## BaMn2Bi2 (I4/mmm), ε_biax = +1.2% in the (100) plane
DFT (LDA) results
max. atomic spin moment m_s: 3.698 μB
expt.: unstrained BaMn2Bi2 (ThCr2Si2-type, I4/mmm): ordered moment 3.83 μB (single crystal, for Mn, 4 K, single-crystal neutron diffraction)